Computed values

compound & space group & system & functional & remark & result & observed \\
\hline
ScGa$_2$AlO$_6$ & R3, #146 & - & r2SCAN & without LO-TO splitting & maximum zone-center phonon frequency (no LO-TO splitting) 700 1/cm & - \\
Ta$_3$CrC$_2$ & P6$_3$/mmc, #194 & - & MACE-MPA-0 (machine-learned potential) & - & enthalpy of formation -0.3 eV atom⁻¹ & - \\
Cd$_2$OTe & P3m1, #156 & - & RPBE & - & enthalpy of formation -0.5 eV atom⁻¹ & - \\
δ-tungsten mononitride & - & - & rSCAN & - & volume per atom 10 Å3/atom & volume = 10.23 Å³/atom (diffraction) \\
molybdic oxide & - & 2D slab, under an in-plane biaxial strain of +1.5% & HSE06@PBE & - & ionization energy 9.7 eV & - \\
Ga2Al2PAs3 & P-4m2 & -1% biaxial strain in the (001) plane & r2SCAN+D3(BJ)-ATM & - & directionally averaged hole effective mass (harmonic mean) 0.230 m0 & - \\
Na3CaYSe4 & P-43m & - & PBEsol & - & c$_{44}$ 9.07 GPa; Poisson's ratio ν$_H$ in the Hill approximation 0.380; v$_L$ (polycrystal) 3.923 km/s; aggregate shear-wave velocity V$_S$ 1.726 km/s; Debye temperature derived from elastic moduli 186.2 K & - \\
alpha-lithium gallium oxide & - & - & MACE-MPA-0 (machine-learned potential) & - & volume per atom 9 Å3/atom & LiGaO2 (Pna21): volume = 10.75 Å³/atom (diffraction) \\
thallium gallium ditelluride & I4/mcm, #140 & - & GW (G0W0 from PBE) & - & computed direct gap E$_g$,dir 1.099 eV & - \\
zinc-blende AlP & F-43m & - & GFN1-xTB (tight binding) & - & volume per atom 21 Å3/atom & - \\
Ge$_6$Si$_5$C & P3m1, #156 & - & PBEsol & - & volume per atom 20 Å3/atom & - \\
GaAl$_2$As$_3$ & I$\bar{4}$m2, #119 & -1% strain applied along the [001] axis & PBEsol & - & directionally averaged hole effective mass (harmonic mean) 0.181 m0; energy difference ΔE with respect to the unstrained lattice 0.537 meV/atom; uniaxial stress (tension positive) -0.716 GPa & - \\
ZrSSe & - & sheet & PBE & - & average in-plane Young's modulus of the sheet 66.78 N/m & - \\
Sr$_3$Ge$_2$As$_4$ & P2$_1$/c, #14 & (001)-plane biaxial strain: +2%, cell clamped out of plane & PBEsol & - & mean nearest-neighbor separation 2.687 angstrom; minimum first-shell coordination distance d$_{min}$ of Sr 3.124 angstrom; distance from strontium to the furthest atom in its first coordination sphere 3.737 angstrom & - \\
zirconium(IV) telluride & P$\bar{3}$m1, #164 & at 3 GPa & HSE06 & - & computed E$_g$ 0.0 eV & - \\
CoPdSn$_4$ & P4/mmm, #123 & - & RPBE & - & lowest zone-center optical phonon frequency (negative if imaginary) 68.14 1/cm & - \\
InGa4AlAs6 & P3m1 & - & GFN1-xTB (tight binding) & - & volume per atom 24 Å3/atom & - \\
Nb$_2$AsP & Imm2, #44 & ε = +1% along [100], all other strain components zero & TPSS & doubtful & average DOS within approximately ±0.2 eV of the Fermi level 0.176 states/eV per atom & - \\
La$_2$Mn$_2$O$_3$Se$_2$ & I4/mmm, #139 & NM calculation & PBEsol & - & computed E$_g$ 0.0 eV & La2Mn2O3Se2 (I4/mmm): optical gap = 1.38 eV (powder, absorption onset) \\
Ge$_3$Si$_2$C & P3m1, #156 & (0001) plane strained biaxially by -1% & GFN1-xTB (tight binding) & - & volume per atom 20 Å3/atom & - \\
ZnSnO$_2$ & I4mm, #107 & - & LDA & - & computed E$_g$ 1.3 eV & - \\
rutile-type silicon dioxide & - & +1.2% shear, axes [100] and [001] & GW (G0W0 from PBE) & - & computed direct gap E$_g$,dir 8.524 eV & unstrained SiO2 (P42/mnm): optical gap = 8.75 eV (single crystal, 290 K, optical absorption threshold) \\
W$_4$S$_5$Se$_3$ & Cm, #8 & +1% strain applied along the [001] axis & PET-MAD-S 1.6+D3(BJ) (machine-learned potential) & - & volume per atom 19 Å3/atom & - \\
TaNbCN & Cm & -2.4% uniaxial strain along [010] & PBEsol & - & distance from carbon to the furthest atom in its first coordination sphere 2.243 angstrom; average Poisson strain 0.617 % & - \\
BaHfN$_2$ & R3m, #160 & (0001) plane strained biaxially by -1.2% & PBEsol & without LO-TO splitting & maximum zone-center phonon frequency (no LO-TO splitting) 790 1/cm & - \\
GaBAs$_2$ & R3m, #160 & - & PBEsol & without LO-TO splitting & maximum zone-center phonon frequency (no LO-TO splitting) 640 1/cm & - \\
Bi2As4Se6Te3 & - & sheet & RPBE & - & electron affinity 4.9 eV & - \\
FePtNi4 & P3m1 & +1% biaxial strain in the (0001) plane & EAM (force field) & - & energy difference ΔE with respect to the unstrained lattice 2.274 meV/atom; average in-plane stress (tensile positive) 3.055 GPa & - \\
CsGaO2 & Fd-3m & at 10 GPa & r2SCAN & - & volume per atom 17 Å3/atom & - \\
In6SbAs2P3 & P31m & -1% biaxial strain in the (0001) plane & PBE & - & lowest zone-center optical phonon frequency (negative if imaginary) 42.40 1/cm & - \\
MnFeCo$_2$Ni$_4$ & Pmm2, #25 & +2% strain applied along the [100] axis & PBEsol & - & computed E$_g$ 0.0 eV & - \\
NbW$_3$S$_3$Se$_5$ & Pm, #6 & (001) plane strained biaxially by +2.4% & LDA & - & average DOS within approximately ±0.4 eV of the Fermi level 0.241 states/eV per atom & - \\